Simulation summary

Crystal & Symmetry & Case & Method & net magnetic moment μ [μB/atom] & measured \\
\hline
Al1 Cu4 Ni2 & R3m, rhombohedral & ε_biax = -1.6% in the (0001) plane & r²SCAN & 0.08 & - \\
Ti2MnPt2CoAl2 & C222 & P-4m2 order & HSE06 & 0.25 & - \\
nickel(II) pyrovanadate & C2/c, monoclinic & using the Zn₂V₂O₇ cell parameters & GGA-PBEsol & 0.36 & - \\
S4 Se2 V1 Zr2 & P3m1, trigonal & - & rev-vdW-DF2 & 0.10 & - \\
C6 Cr1 Ge3 Ta2 & P3m1, trigonal & - & GGA-PBEsol & 0.13 & - \\
Co4 Fe4 Ge3 Si1 & Pm, monoclinic & - & GGA-PBEsol & 0.82 & - \\
Ag6 Mn1 Pt2 & Immm, orthorhombic & opposite spins on successive (001) layers & r²SCAN & 0.00 & - \\
Cu1 P2 U1 & I4/mmm, tetragonal & ε_biax = +3% in the (001) plane & r²SCAN & 0.48 & unstrained Cu1 P2 U1 (I4/mmm): saturation moment per atom 0.245 μB (single crystal, magnetisation) \\
Ag3 Fe3 Mn2 Pt4 & P2/m, monoclinic & - & r²SCAN & 1.03 & - \\
Fe1 O6 Sr2 Zn1 & Fm-3m, cubic & - & SOGGA & 0.40 & - \\
Gd3 O1 & P6₃22, hexagonal & - & HSE06 & 6.00 & - \\
Bi1 Ca2 O6 Os1 & R-3, rhombohedral & - & PBEsol+SOC & 0.25 & - \\